Calculated properties

| crystal | space group | system | theory | remark | highest optical phonon frequency at Γ [cm-1] | lab value |
|---|---|---|---|---|---|---|
| wurtzite AsIn | P6_3mc, No. 186 | +2% uniaxial strain along [1-100] | GGA-PBE | without LO-TO splitting | 198 | AsIn (P63mc): highest zone-centre phonon = 217.2 cm⁻¹ (nanostructure, 78 K, Raman scattering) |
| Mg2O6TiZr | Fm-3m, No. 225 | - | rigid-ion Morse (force field) | without LO-TO splitting | 1021 | - |